Simulation summary

Experimentally, Ca2FeO6Os (P21/c) has a band gap of 1.2 eV. r2SCAN+U predicts that double perovskite Ca$_{2}$FeO$_{6}$Os has a theoretical electronic band gap E$_{g}$ with SOC included of 0.88 eV. r2SCAN gives As$_{3}$Ga$_{3}$Ge (#146) a theoretical lowest direct bandgap of 0.70 eV. r2SCAN predicts that Al$_{3}$BaO$_{6}$Tl (#215) has a magnetization M of 0.0 Bohr magnetons per atom. r2SCAN predicts that HfTa9Nb2C6 (P31m) has an energy above the convex hull of competing phases of 16 meV per atom and a DOS at the Fermi level of 0.19 per eV per atom. HSE06 gives AgAl$_{6}$Cu$_{5}$P$_{20}$Se$_{4}$Si$_{11}$ (#1) a theoretical bandgap energy of 2.0 eV. phonons at Γ and the response to a field (r2SCAN) gives AsLaS (#62) (temperature: 900, bands: hse06, carriers: electrons, doping: 19) a static dielectric constant used in AMSET of 19.1 and an effective polar-mode energy E$_{po}$ of 27 meV. r2SCAN predicts that the (001) surface plane of potassium iron disulfide (#12) has a surface energy γ of 0.2 J m-2. HSE06+D3 gives HNOSn (#62) a ΔH$_{f}$ of -0.8 eV atom⁻¹. r2SCAN predicts that BPd$_{2}$ (#136) has a magnetization M of 0.0 Bohr magnetons per atom. HSE06 gives IrSi$_{2}$ (#64) a theoretical bandgap energy of 0.0 eV. r2SCAN gives N$_{12}$Sc$_{7}$Ti$_{4}$ (#2) a rigidity modulus of 155 GPa and a Young's modulus of elasticity of 374 GPa. r2SCAN predicts that AuGePd$_{7}$ (#44) has a magnetization M of 0.0 Bohr magnetons per atom.